TiFeIrZn in F$\bar{4}$3m, No. 216, up-up-down-down magnetic structure / DFT-r2SCAN / density of electronic states g(E) within roughly 0.4 eV on either side of the Fermi level 0.787 states/eV per atom / largest atomic spin magnetic moment 2.743 μ_B
TiRh$_2$Al in P4/mmm, No. 123 / BLYP / computed band gap E$_g$ 0.00 eV
Ti2Cr2CN3 in Cmm2, +1.5% uniaxial strain along [001] / MACE-MPA-0 (machine-learned potential) / energy relative to the unstrained structure 1.686 meV per atom / stress along the uniaxial loading direction (positive for tension) 3.816 GPa
Pb$_7$S$_5$Se$_2$ in C2/m, No. 12, +3% equibiaxial strain in (001), other strain components zero / DFT-PBEsol (remark: doubtful: the gap is so narrow that the bands may be inverted) / electron effective mass 0.14 m_0
CaRhAs in P2$_1$3, No. 198, at 6 GPa / vdW-DF-cx / density of electronic states g(E) within roughly 0.4 eV on either side of the Fermi level 0.331 states/eV per atom
MnCo$_2$Al$_4$ in R$\bar{3}$m, No. 166 / DFT-r2SCAN / formation energy -0.43 eV/atom
Ce$_3$LuTe$_2$SeS in Pm, No. 6 / DFT-PBEsol / magnetic moment 0.34 μB per atom
SrGdF$_5$ in P4/mmm, No. 123 / DFT-HSE06 / largest atomic spin magnetic moment 6.841 μ_B
VW$_3$Se$_8$ in Pmm2, No. 25, (010) plane strained biaxially by -1% / TASK / density of electronic states g(E) within roughly 0.4 eV on either side of the Fermi level 0.253 states/eV per atom
BaGe$_2$As$_2$ in P4$_2$mc, No. 105 / PET-OMAD-S (machine-learned potential) / formation energy -0.51 eV/atom
ordered Hf$_{0.5}$Zr$_{0.5}$SiO$_4$ in P422, No. 89 / DFT-r2SCAN / mass per unit volume 6.514 g/cm^3 / ⟨d$_{NN}$⟩ 1.751 angstrom / a 5.070 angstrom / c-axis lattice parameter 4.501 angstrom / avg. NN distance at the Si site (4 neighbors) 1.661 angstrom
ordered PbS$_{0.25}$Se$_{0.5}$Te$_{0.25}$ in F222, No. 22, (110) plane strained biaxially by -1.5% / DFT-HSE06 / computed lowest direct band-gap energy E$_{dir}$ 0.457 eV / energy relative to the unstrained structure 4.185 meV per atom / mean biaxial stress (tension positive) -1.507 GPa
CsNa$_2$OCl in P4/mbm, No. 127 / DFT-PBEsol / mass per unit volume 3.019 g/cm^3 / ⟨d$_{NN}$⟩ 2.636 angstrom / a 6.561 angstrom / c-axis lattice parameter 5.886 angstrom / avg. NN distance at the Na site (2 neighbors) 2.320 angstrom
ordered Sn$_{0.5}$Si$_{0.5}$O$_2$ in P321, No. 150 / DFT-PBEsol / formation energy -2.09 eV/atom
MnCoIn in I4mm, No. 107 / DFT-PBEsol (remark: doubtful) / magneto-crystalline anisotropy energy per atom (positive values indicate an easy axis) 0.047 meV per atom / K$_u$ 0.524 MJ/m³
Sc$_2$PSe in Pmmn, No. 59 / DFT-r2SCAN / volume per atom 19.6 A^3/atom
MgAg$_2$GeTe$_4$ in Fmm2, No. 42 / DFT-HSE06 / volume per atom 32.1 A^3/atom
NbAu6Ni in P4/mmm / DFT-r2SCAN / volume per atom 16.8 A^3/atom
C$_3$H$_3$IN$_2$O$_3$ in P2$_1$/m, No. 11, at 3 GPa / r2SCAN+D3(BJ) / volume per atom 10.9 A^3/atom
Nb$_7$Si in I4/mmm, No. 139 / vdW-DF-cx / density of electronic states g(E) within roughly 0.2 eV on either side of the Fermi level 1.086 states/eV per atom
MnTe2 in P63mc / r2SCAN+rVV10 / formation energy -0.41 eV/atom; vs lab value: MnTe2 (Pa-3): formation enthalpy = -30 kcal/mol, or -0.434 eV/atom (298 K)
RhSb$_2$ (rhodium diantimonide) in P2$_1$/c, No. 14 / N12 / computed band gap E$_g$ 0.00 eV
MgSnSi$_2$O$_6$ in R$\bar{3}$, No. 148, ordered R3 structure with 25% unlike-atom pairs / r2SCAN+rVV10 / energy difference ΔE with respect to the R3 arrangement having 100% dissimilar-atom pairs -140.1 meV per atom
C20H16 in P-1, at 3 GPa / rVV10 (remark: doubtful: two programs disagree under rVV10) / direction-averaged hole mass m$_h$ (harmonic mean) 2.644 m_0
KCaPO$_4$ in P2$_1$/c, No. 14 / DFT-PBEsol / electron effective mass 0.57 m_0
HfSc$_2$Pt$_2$Ag$_3$ in Amm2, No. 38 / DFT-HSE06 / computed band gap E$_g$ 0.00 eV
Au$_6$InSb in Pmm2, No. 25, +3% axial strain in the [100] direction / DFT-r2SCAN / volume per atom 19.1 A^3/atom
RbBrCl$_2$ in R$\bar{3}$m, No. 166, (0001) plane strained biaxially by +2% / rSCAN (remark: doubtful) / direction-averaged hole mass m$_h$ (harmonic mean) 2.410 m_0
chalcopyrite CuGaSe2 in I-42d / DFT-r2SCAN / threshold energy for strong absorption (10 per micrometer) 1.849 eV / reflectance at 589 nm 34.83 % / 589 nm refractive index 3.536 / Im(ñ) at 589 nm 1.062 / 193 nm refractive index 2.044 / Im(ñ) at 193 nm 1.933; vs lab value: refractive index = 2.72 (chalcopyrite)
γ-manganese monosulfide in P6$_3$mc, No. 186, at 1.5 GPa / DFT-r2SCAN (remark: not the ground state) / magnetic moment 2.50 μB per atom
AlB2-type chromium diboride, (0001) plane strained biaxially by -1% / DFT-HSE06 / density of electronic states g(E) within roughly 0.2 eV on either side of the Fermi level 0.170 states/eV per atom / spin polarization around the Fermi energy 12.88 % / largest atomic spin magnetic moment 2.427 μ_B; vs lab value: CrB2 (P6/mmm): ordered moment = 0.5 μB (for Cr, in a cycloidal order, by neutron scattering, on a very thin sample)
Mn2SbBi in R-3m / DFT (LDA) / magnetic moment 1.89 μB per atom